{"formula": "rock-salt InTe", "case": "biaxial ε_∥ = -2%, (111) plane", "lab value": "unstrained InTe (Fm-3m): volume 29.22 Å³/atom (diffraction)", "xc": "vdW-DF-C09", "volume per atom [Å3/atom]": 30}
{"formula": "ordered Ga0.5Al0.5N", "sg": "R-3m", "case": "uniaxial strain ∥ [0001]: +0.8%", "xc": "PBEsol", "volume per atom [Å3/atom]": 9}
{"formula": "Mg2RhAu", "sg": "P4/mmm", "xc": "LDA", "volume per atom [Å3/atom]": 15}
{"formula": "CoGe", "sg": "Pm-3m", "xc": "r2SCAN", "volume per atom [Å3/atom]": 12}